{"compound": "GeSiC2", "space_group": "P-4m2", "system": "at 2 GPa", "method": "WC", "cell volume per atom [A^3/atom]": 11}
{"compound": "Ta3Te", "space_group": "Pm-3n", "method": "PBEsol", "cell volume per atom [A^3/atom]": 18}
{"compound": "Nb3VC2N2", "space_group": "Pmm2", "method": "PET-OMat-S (machine-learned potential)", "cell volume per atom [A^3/atom]": 11}
{"compound": "nitrate of potash", "space_group": "R3m", "method": "rMS-RPBEl", "cell volume per atom [A^3/atom]": 19, "expt.": "volume = 15.04 Å³/atom (123 K, diffraction)"}
{"compound": "Heusler Co2MnGa", "space_group": "Fm-3m", "method": "PET-OMat-S (machine-learned potential)", "cell volume per atom [A^3/atom]": 12}
{"compound": "CrIn2SbO8", "space_group": "Cmmm", "method": "PBEsol", "cell volume per atom [A^3/atom]": 12}
{"compound": "CaPd2Ga3", "space_group": "P6/mmm", "method": "r²SCAN", "cell volume per atom [A^3/atom]": 18}
{"compound": "ScCuCo2C", "space_group": "P4/mmm", "method": "HSE06", "remark": "doubtful: the cells may be in different spin or electronic states, so their differences needn't come from the stated change", "cell volume per atom [A^3/atom]": 11}